formula  symmetry  experiment  theory  volume [Å³ per atom]
rock-salt scandium monophosphide  Fm-3m, No. 225  volume = 18.74 Å³/atom (diffraction)  PET-OMAD-S (machine-learned potential)  18.0